{"formula": "NbN", "sg": "P63mc, #186", "xc": "LDA", "ΔH_f [eV atom⁻¹]": -1.06, "measured": "NbN (phase not stated): formation enthalpy -1.232 eV/atom (298 K)"}
{"formula": "β-NaS", "xc": "LDA", "remark": "doubtful: it includes the strain energy of another functional's geometry", "ΔH_f [eV atom⁻¹]": -0.93, "measured": "formation enthalpy -398 kJ/mol for Na2S2 (powder, 298.15 K, experimental value quoted from the National Bureau of Standards tables)"}
{"formula": "TaPtS4", "sg": "P2/m, #10", "xc": "LDA", "average volume per atom [Å³/atom]": 18.6}
{"formula": "Zn2HfSiO6", "sg": "R3, #146", "xc": "PBEsol+U", "theoretical E_gap [eV]": 4.34}
{"formula": "Sr2PbSnO6", "sg": "Fm-3m, #225", "xc": "MACE-MPA-0 (machine-learned potential)", "lowest Γ-point phonon frequency excluding acoustic modes (imaginary reported as negative) [1/cm]": -193.3}
{"formula": "ordered Mg0.5Zn0.5O", "sg": "P3m1, #156", "case": "-0.5% biaxial strain in the (0001) plane", "xc": "HSE06@PBE", "theoretical minimum direct band gap [eV]": 3.298, "measured": "Mg0.5Zn0.5O (alloy, P63mc): band gap 4.5 eV (film)"}
{"formula": "ζ′-Au5Sn", "case": "+2% uniaxial strain along [11-20], other dimensions held", "xc": "PBE", "mean nearest-neighbour distance [angstrom]": 2.950, "shortest bond length from Sn to its first coordination sphere [angstrom]": 2.997, "distance from Sn to its farthest first-shell neighbor [angstrom]": 3.056}
{"formula": "Bi-I", "case": "-0.5% biaxial strain in the (0001) plane", "xc": "PBEsol", "average volume per atom [Å³/atom]": 34.3, "measured": "unstrained Bi (R-3m): volume 35.38 Å³/atom (diffraction)"}
{"formula": "Fe2TiO5", "sg": "Cmc21, #36", "case": "+3% uniaxial strain along [100], other dimensions held", "xc": "PBE", "net magnetization [μ_B/atom]": 0.00}
{"formula": "LaBiAl2O6", "sg": "R32, #155", "xc": "PBEsol", "theoretical minimum direct band gap [eV]": 2.812}
{"formula": "V2MnCoAs2", "sg": "R3m, #160", "case": "-3% biaxial strain in the (11-20) plane", "xc": "PBE+U", "total energy per atom referenced to zero strain [meV atom⁻¹]": 27.19, "avg. in-plane stress (+ = tension) [GPa]": -10.79}
{"formula": "lime (CaO)", "xc": "r2SCAN", "bulk elastic modulus [GPa]": 117, "measured": "bulk modulus 113 GPa"}
{"formula": "Pb2GaNbO6", "sg": "Amm2, #38", "xc": "MACE-MPA-0 (machine-learned potential)", "lowest Γ-point phonon frequency excluding acoustic modes (imaginary reported as negative) [1/cm]": 44.85}
{"formula": "3R-AgNiO2", "case": "-2.4% uniaxial strain along [11-20]", "xc": "WC", "net magnetization [μ_B/atom]": 0.21}
{"formula": "beta-Cu2HgI4", "sg": "I-42m, #121", "case": "-1.2% uniaxial strain along [110]", "xc": "GFN1-xTB (tight binding)", "hole effective mass m_h* harmonically averaged over directions [m_e]": 1.307, "total energy per atom referenced to zero strain [meV atom⁻¹]": 0.490, "stress along the uniaxial loading direction (positive for tension) [GPa]": -0.395}
{"formula": "GeS", "case": "nanosheet", "xc": "HSE06", "theoretical E_gap [eV]": 1.82}
{"formula": "ordered Ge0.25Si0.75O2", "sg": "C2, #5", "case": "-2.4% biaxial strain in the (100) plane", "xc": "rigid-ion Morse (force field)", "total energy per atom referenced to zero strain [meV atom⁻¹]": 1.577, "avg. in-plane stress (+ = tension) [GPa]": -0.796}
{"formula": "MgGeN2", "sg": "P3m1, #156", "xc": "LDA", "shear modulus (VRH average) [GPa]": 78.47, "Hill Young's modulus E_H [GPa]": 199.2, "elastic stiffness c11 [GPa]": 266.8, "elastic stiffness c12 [GPa]": 100.2, "elastic stiffness c13 [GPa]": 65.29}
{"formula": "CuZr", "sg": "Pm-3m", "case": "-0.5% uniaxial strain along [110]", "xc": "revPBE", "electronic density of states near the Fermi level (within about 0.2 eV) [states/eV per atom]": 1.396, "average Fermi velocity [10⁵ m/s]": 2.941}
{"formula": "ordered W0.25Mo0.75Te2", "sg": "Pmm2, #25", "case": "+3% shear strain between [010] and [001]", "xc": "LDA", "total energy per atom referenced to zero strain [meV atom⁻¹]": 1.901, "shear stress [GPa]": 0.826}
{"formula": "Ti2VC3", "sg": "I4/mmm", "xc": "PBE", "average volume per atom [Å³/atom]": 9.7}
{"formula": "ordered AlP0.25Sb0.75", "sg": "Pmm2, #25", "xc": "r2SCAN", "crystallographic density D_x [g/cm^3]": 3.877, "mean nearest-neighbour distance [angstrom]": 2.531, "cell length a [angstrom]": 4.243, "cell length b [angstrom]": 8.507, "cell parameter along the c axis [angstrom]": 5.983, "avg. NN distance at the Al site (4 neighbors) [angstrom]": 2.602}
{"formula": "PtAs2", "sg": "P-3m1, #164", "case": "started as P31m", "xc": "MACE-MPA-0 (machine-learned potential)", "remark": "doubtful: it includes the strain energy of another functional's geometry", "ΔH_f [eV atom⁻¹]": -0.17, "measured": "PtAs2 (Pa-3): formation enthalpy -176 kJ/mol (give or take 0.051, at 298 K, from decomposition pressures by torsion effusion)"}
{"formula": "LiAlTe2", "sg": "R3m", "xc": "r2SCAN", "ΔH_f [eV atom⁻¹]": -0.75}